Formula  Symmetry  System  Theory  Remark  Result  measured
Pt₄Au  R-3m  -  hybrid DFT (HSE06)  -  volume 16 A^3/atom  -
2H graphite (C)  -  -  rVV10  -  volume 9 A^3/atom  volume 8.82 Å³/atom (diffraction)
Al₄NP₂Sb  P-4m2  -  MACE-MPA-0 (machine-learned potential)  without LO-TO splitting  ω_max(Γ) 490 cm⁻¹  -
Rb₂Mg₂PSb  P4mm  -  DFT-PBEsol  -  volume 30 A^3/atom  -
AgAuAl₂S₄  I-4  -  PET-MAD-S 1.6+D3(BJ) (machine-learned potential)  -  maximum phonon frequency at Γ (simulation cell) 443.0 cm⁻¹  -
ScPt₆Al  P4/mmm  -  DFT (r2SCAN)  -  D(E) averaged from about 0.2 eV below to about 0.2 eV above E_F 0.612 states/eV per atom  -
BaLaCu₂As₂  P-3m1  -  hybrid DFT (HSE06)  doubtful: it includes the strain energy of another functional's geometry  E_f -1.0 eV atom⁻¹  -
Fr₂MnI₂Cl₄  I4/mmm  +0.5% biaxial strain parallel to (001)  HSEsol  -  volume 33 A^3/atom  -
Zn₄In₃HgAl₄  I4mm  -  r2SCAN+D3(BJ)  -  mixing enthalpy with respect to P4/nmm ZnInAl and P4/nmm ZnHgAl 0.963 meV per atom  -
BeCuSn₂As₄  I-42m  -  DFT-PBEsol  -  C33 84.92 GPa; C44 31.20 GPa; Poisson's ratio (Voigt–Reuss–Hill average) 0.342; polycrystalline longitudinal sound velocity 4.224 km s⁻¹; transverse acoustic velocity v_T in polycrystalline form 2.071 km s⁻¹; θ_D from elastic constants 244.6 K  -
YP5  P21/m  -1.6% uniaxial strain along [010]  MACE-MPA-0 (machine-learned potential)  -  lowest zone-center optical phonon frequency (negative if imaginary) 88.67 cm⁻¹  -
Heusler ZrPd₂Al  -  -  DFT-PBEsol  -  volume 16 A^3/atom  -
Ag₂CdSiSSe₃  Cm  -  hybrid DFT (HSE06)  doubtful: it includes the strain energy of another functional's geometry  E_f -0.5 eV atom⁻¹  -
KSrBiBr₆  P312  -  PET-OMAD-S (machine-learned potential)  -  bulk modulus B 11 GPa  -
BaPdSn₂  R-3m  -  DFT (LDA)  -  volume 27 A^3/atom  -
CoGe₂  Cmce  -  r2SCAN+rVV10  -  volume 14 A^3/atom  -